Calculated properties

compound, space group, case, theory, volume per atom [Å³/atom], experimental value
In6SeS3, Pm, -, PET-OMAD-S (machine-learned potential), 24, -
Ti8Fe2ZnCd, I4/mmm, +1.5% uniaxial strain along [001], PBEsol, 15, -
HfV2C2, Immm, -, HISS+SOC, 12, -
Pd2Ni4ZnCd5, I4/mmm, at 4.5 GPa, PBEsol, 14, -
VNi, P21/m, +1.6% uniaxial strain along [010], PBEsol, 12, -
ordered Sn0.3Si0.7, Imm2, -, LDA, 24, -
ordered Sr0.25Ca0.75Ge, Cm, -, PBEsol, 25, -
BaCd3Sn2O8, Pm, -, vdW-DF3-opt2, 14, -
YInO3, Pna21, -, r2SCAN, 13, YInO3 (P63cm): volume 13.86 Å³/atom (diffraction)
Ba2MgSe2I2, I4/mmm, -, LAK, 36, -
Nb5W3, R32, -, HISS, 17, -
Nb2Mo3Si, Cmmm, -, r2SCAN, 16, -